| Formula | Space group | System | Method | Remark | Result | lab value |
|---|---|---|---|---|---|---|
| TaNbN2 | P-6m2 | - | DFT (PBEsol) | - | mean atomic volume 10.7 A^3/atom | - |
| AuPbO2 | P63/mmc | - | rev-vdW-DF2 | - | near-Fermi-level density of states (DOS, window half-width ≈ 0.4 eV) 0.352 states/eV per atom | - |
| platinum disulfide | - | 2D form | HSE06@PBE | - | theoretical band gap Eg 2.67 eV | - |
| platinum diselenide | - | 2D form | PW91 | doubtful: it includes the strain energy of another functional's geometry | ΔEf -0.39 eV per atom | - |
| iridium oxide | - | 2D form | r2SCAN+D3(BJ) | - | work function Φ 6.66 eV | - |
| Li2Al3Ag3 | Pmmn | 2 + 2 superlattice | r2SCAN meta-GGA | - | theoretical band gap Eg 0.00 eV | - |
| hexagonal SiMoN2 | P63/mmc | - | SevenNet-0 (machine-learned potential) | - | maximum phonon frequency at Γ (simulation cell) 778.2 cm^-1 | - |
| trigonal ordered W0.5Mo0.5SeTe | P3m1 | - | PBE+D3(BJ) | - | mean atomic volume 21.9 A^3/atom | - |
| cadmium bromide | - | 2D form, 180°-twisted bilayer with Br directly above non-interfacial Br | HSEsol | - | ionization potential 8.09 eV | - |
| InGaSSe | - | sheet, two layers, parallel, S over a hollow | PET-MAD-S 1.6+D3(BJ) (machine-learned potential) | - | interlayer binding energy of the bilayer 0.301 J/m^2 | - |
| monoclinic ordered In0.25Ga0.75As0.5Sb0.25P0.25 | Pm | 2:2 superlattice | DFT (PBEsol) | - | mean atomic volume 24.8 A^3/atom | - |
| BiSbSe2Te | - | 2D form | HSE06 hybrid DFT | - | theoretical band gap Eg 1.30 eV | - |
| Bi2Se3 | - | sheet, two layers, turned 180°, Se over Bi | PBE+D3(BJ) | - | interlayer binding energy of the bilayer 0.375 J/m^2 | - |
| tin disulfide | - | 2D form, 180°-twisted bilayer with S directly above non-interfacial S | HSE06 hybrid DFT | - | theoretical minimum direct energy gap 2.504 eV | - |
| indium monotelluride | - | 2D form, bilayer, 180° twist, Te above a hollow site | r2SCAN meta-GGA | - | EA 3.86 eV | - |
| monoclinic Ga3Al3As2Sb4 | Pc | 2:2 superlattice | PBE+D3 | - | mean atomic volume 27.7 A^3/atom | - |
| molybdenum ditelluride | - | 2D form, double layer, interlayer rotation 180°, Te–Te eclipsed across the interface | rev-vdW-DF2 | - | theoretical minimum direct energy gap 1.129 eV | - |
| BaSrHf2O6 | P4/mmm | - | HSE06@PBE | - | theoretical band gap Eg 5.43 eV | - |
| trigonal ordered Sn0.5Ge0.5SSe0.75Te0.25 | P3m1 | 4:4 superlattice | PBE+D3(BJ) | - | theoretical band gap Eg 0.00 eV | - |
| TaSSe | - | sheet, two layers, parallel, Se over S | DFT-LDA | doubtful | work function Φ 5.97 eV | - |
| hexagonal ordered Ti2PI0.5Br0.5 | P-6m2 | 2:2 superlattice | PET-OMat-S (machine-learned potential) | - | ΔEf -0.78 eV per atom | - |
| PtSSe | - | 2D form | DFT-LDA | - | theoretical band gap Eg 1.44 eV | - |
| PtAg2Au2 | P2/m | 1 + 1 superlattice | PET-OMat-S (machine-learned potential) | - | bulk modulus B 133 GPa | - |
| MoSeTe | - | sheet | PBE+D3(BJ) | - | cell parameter a 3.392 Å; average nearest-neighbor distance 2.600 Å; thickness between the outermost atoms 3.499 Å | - |
| BaSrF4 | P4/mmm | 1 + 1 superlattice | DFT (PBE) | doubtful | reciprocal of the direction-averaged inverse hole effective mass 3.231 m_0 | - |
| rutile titanium dioxide | - | - | MACE-MPA-0 (machine-learned potential) | - | mean atomic volume 10.7 A^3/atom | volume 10.39 Å³/atom (diffraction) |
| LaCo2Ge2 | I4/mmm | - | vdW-DF-C09 | - | mean atomic volume 16.7 A^3/atom | - |
| molybdenum disulfide | - | 2D form, 180°-twisted bilayer, S-on-Mo stacking | PBE+D3(BJ) | - | ionization potential 5.44 eV | - |
| trigonal NiCoMn2Si2 | P-3m1 | 2:2 superlattice | RPBE | - | near-Fermi-level density of states (DOS, window half-width ≈ 0.4 eV) 0.675 states/eV per atom; DOS spin polarization near EF -14.58 %; maximum local spin moment 2.405 μB | - |
| orthorhombic PdPtFe2 | Pmmm | - | rSCAN | - | total magnetic moment per atom 1.72 μ_B/atom | - |
| BaSrTi2O6 | R-3m | 2 + 2 superlattice | PET-OMAD-S (machine-learned potential) | - | mean atomic volume 12.2 A^3/atom | - |
| monoclinic Re4Nb2TiTa | P2/m | 1:1 superlattice | DFT (PBE) | - | near-Fermi-level density of states (DOS, window half-width ≈ 0.4 eV) 0.561 states/eV per atom | - |